{"formula": "ordered BiTe0.25Se0.75", "sg": "R-3m, rhombohedral", "case": "(0001) biaxial strain, ε = +2%", "xc": "DFT-PBEsol", "volume per atom [Å³/atom]": 28.4}
{"formula": "WSSe", "case": "free-standing 2D crystal", "xc": "WC", "work function [eV]": 5.30}
{"formula": "Pb3Pd8Si", "sg": "P-6m2, hexagonal", "xc": "DFT-PBEsol", "electronic DOS in a window of about ±0.4 eV centered on the Fermi energy [states/eV per atom]": 0.463}
{"formula": "ordered Ge0.75Si0.25O2", "sg": "P2, monoclinic", "case": "uniaxially strained by +1.5% along [100]", "xc": "DFT-PBE", "lowest zone-centre optic mode frequency (negative when imaginary) [cm-1]": 183.3, "mean clamped-ion dielectric constant": 4.380, "directionally averaged long-wavelength refractive index": 2.093}
{"formula": "ordered Ge0.5Si0.5O2", "sg": "Cmmm, orthorhombic", "case": "under biaxial strain of +3% in the (001) plane, other dimensions fixed", "xc": "DFT-PBE", "strain energy [meV/atom]": 20.15, "average in-plane stress (σxx + σyy)/2 (tensile > 0) [GPa]": 10.85}
{"formula": "Al3PAsSb", "sg": "P3m1, trigonal", "xc": "PET-MAD-S 1.6 (machine-learned potential)", "lowest zone-centre optic mode frequency (negative when imaginary) [cm-1]": 58.93}
{"formula": "MnCo2Fe3", "sg": "P-3m1, trigonal", "case": "(10-10) biaxial strain, ε = +1%", "xc": "PET-OMat-S (machine-learned potential)", "strain energy [meV/atom]": 2.450, "average in-plane stress (σxx + σyy)/2 (tensile > 0) [GPa]": 3.368}
{"formula": "Al2CuRu", "sg": "P4/mmm, tetragonal", "xc": "DFT-PBE", "C13 [GPa]": 116.2, "C33 [GPa]": 224.2, "C44 [GPa]": 99.74}
{"formula": "trigonal tellurium", "sg": "P3_121, trigonal", "measured": "C44 = 30.94 GPa (single crystal), Poisson's ratio = 0.33 (hexagonal), longitudinal speed of sound = 2610 m/s, transverse speed of sound = 1.41 km/s (polycrystal, 98% dense, ultrasonic pulse-echo), Debye temperature = 153 K (low temperature limit)", "xc": "r²SCAN+D3(BJ)", "C44 [GPa]": 31.58, "Poisson's ratio νH in the Hill approximation": 0.218, "longitudinal wave speed cL in a polycrystal [km s⁻¹]": 2.638, "transverse sound velocity vt of the polycrystalline aggregate [km s⁻¹]": 1.585, "ΘD (elastic) [K]": 160.5}
{"formula": "Mn2Y2S7", "sg": "Fd-3m, cubic", "case": "NSP calculation", "xc": "DFT-PBEsol", "energy relative to the FM-initialized state [meV per Mn atom]": 932.1}
{"formula": "tantalum carbide", "sg": "F-43m, cubic", "measured": "TaC (rock salt, Fm-3m): bulk modulus = 283 GPa (single crystal, from measured single-crystal elastic constants)", "xc": "DFT-PBE", "K0 [GPa]": 227}
{"formula": "ordered Ge0.3Si0.7", "sg": "R3m, rhombohedral", "case": "(0001) biaxial strain, ε = +1.5%", "xc": "PET-OMat-S (machine-learned potential)", "volume per atom [Å³/atom]": 21.8}